HfMo3 (P4/mmm) was studied in DFT-PBEsol, where its compression modulus equals 226 GPa.
Al₃NPAs (Imm2) was studied in PET-OMAD-S (machine-learned potential), where its Debye temperature derived from elastic moduli equals 489.9 K.
ordered K₀.₂₅Rb₀.₇₅MgBi (I4mm) was studied in PET-MAD-S 1.6 (machine-learned potential), where its cell volume per atom equals 35.2 Å³/atom.
Within OFR2, NiCoCa₂N₂ (Pmmm) is found to have a cell volume per atom of 14.4 Å³/atom.
Within DFT-HSE06, In₂Te₃ (P2₁/m) is found to have a computed lowest direct band-gap energy E_dir of 0.889 eV. Experimentally, In2Te3 (F-43m) has a smallest direct gap of 1.14 eV (298 K).
Within DFT (LDA), Al₂CaC₂ (P3̄m1) (under 4 GPa pressure) is found to have a cell volume per atom of 12.1 Å³/atom.
NaCsS (R3̄m) was studied in DFT-PBEsol, where its cell volume per atom equals 33.4 Å³/atom. In experiments on NaCsS (P4/nmm), the volume is 30.43 Å³/atom (diffraction).
PbPtO4 (Cmmm) (on the lattice of SnPtO4) was studied in DFT-r2SCAN, where its avg. NN distance rNN equals 1.983 Å and its mean distance between the lead site and the 6 closest atoms equals 2.098 Å.
Within r2SCAN+D3(BJ)-ATM, TaInO₄ (Cmmm) is found to have a cell volume per atom of 12.3 Å³/atom. In the lab, TaInO4 (P2/c) shows a volume of 11.98 Å³/atom (diffraction).
Cu₄AuHf (F4̄3m) was studied in DFT-r2SCAN (remark: without LO-TO splitting), where its highest-frequency Γ mode without LO–TO splitting equals 339 1/cm.
PtIrW₂ (Cmmm) was studied in vdW-DF-cx, where its electronic density of states near the Fermi level (within about 0.2 eV) equals 0.595 states/eV per atom, its ⟨vF⟩ equals 4.784 10⁵ m/s and its ΔE relative to Pmm2 equals 55.65 meV per atom.
Within DFT-r2SCAN, PdLaGe₂Si (I4mm) ((100) biaxial strain, ε∥ = +2%, ε⊥ = 0) is found to have an avg. NN distance rNN of 2.634 Å, a minimum first-shell distance around Ge of 2.531 Å and a longest Ge–X distance (X = first-shell neighbor) of 2.669 Å.
Within HISS, Ca4SeTe3 (R3m) is found to have a cell volume per atom of 42.1 Å³/atom.
Y₃ZnN (Pmmm) was studied in DFT-HSE06, where its ΔHf equals -0.77 eV/atom.
InAsSb₂Se₂Te₄ (Pm) was studied in r2SCAN+D3(BJ), where its ΔHf equals -0.19 eV/atom.
InZnAgBa (R3m) was studied in DFT-r2SCAN, where its electronic density of states near the Fermi level (within about 0.2 eV) equals 0.718 states/eV per atom and its ⟨vF⟩ equals 4.054 10⁵ m/s.